Simulation summary

Compound  Symmetry  Case  measured  Method  Remark  Result
B1 indium nitride  -  -  InN (F-43m): highest zone-centre phonon = 457 cm⁻¹ (film, Raman scattering)  PBE  without LO-TO splitting  highest phonon wavenumber at q = 0 (without LO–TO splitting) 251 cm-1
monoclinic HfSSe  C2/m  applied [010]–[100] shear of +1.2%  -  optB86b-vdW  doubtful  electron band mass 0.42 m_0
Co3Ni2Si10  C2/m  -  -  PET-OMat-S (machine-learned potential)  -  bulk elastic modulus 154 GPa
tetragonal Ni4Co3Fe3  P4mm  -  -  PBEsol  doubtful  average DOS within approximately ±0.2 eV of the Fermi level 1.050 states/eV per atom; degree of spin polarisation around E_F -32.49 %; max. atomic spin moment m_s 2.642 μB
orthorhombic Pd2Ca2Ge  Fdd2  -  -  CHGNet 0.3.0 (machine-learned potential)  -  volume per atom 21.8 A^3/atom
Cu2SSe  P3m1  -1% biaxial strain in the (100) plane  -  PBE+D3(BJ)  -  theoretical electronic band gap 0.00 eV
triclinic Cd4AsPCl2  P1  -  -  PET-OMat-S+D3(BJ) (machine-learned potential)  -  bulk elastic modulus 20 GPa
hcp Sc  P63/mmc  +2.25% biaxial strain in the (10-10) plane  -  PBEsol  -  lowest optical phonon frequency at Γ (imaginary shown as negative) 128.5 cm-1
aluminum antimonide  -  +1.5% isotropic strain within the (111) plane  unstrained AlSb (F-43m): volume = 28.86 Å³/atom (diffraction)  MACE-MPA-0 (machine-learned potential)  -  volume per atom 30.5 A^3/atom
cadmium bromide  -  sheet  -  PBE  -  lowest optical phonon frequency at Γ (imaginary shown as negative) 67.91 cm-1
orthorhombic SnGe2SiO8  Pmmm  -1.5% isotropic strain within the (001) plane  -  PBE0@PBE  -  theoretical smallest valence-to-conduction band gap at the same k-point 4.310 eV
rhombohedral Al3ScO6  R3  -0.5% isotropic strain within the (0001) plane  -  LDA  -  electron band mass 2.35 m_0
AuBS2  Pmc21  -  -  rev-vdW-DF2  -  formation enthalpy -0.08 eV/atom
W2SSe3  -  sheet, in-plane uniaxial ε = +2%, ⊥ shortest lattice translation  -  PET-OMat-S (machine-learned potential)  -  total energy per atom referenced to zero strain 4.184 meV atom⁻¹; in-plane uniaxial stress (+ tensile, − compressive) 2.136 N/m
CsCl-type AuMg  -  +3% isotropic strain within the (111) plane  -  PBE  -  lowest optical phonon frequency at Γ (imaginary shown as negative) 153.1 cm-1
titanium dioxide(B)  C2/m  -  TiO2 (P42/mnm): volume = 10.39 Å³/atom (300 K, diffraction)  SevenNet-0 (machine-learned potential)  -  volume per atom 12.2 A^3/atom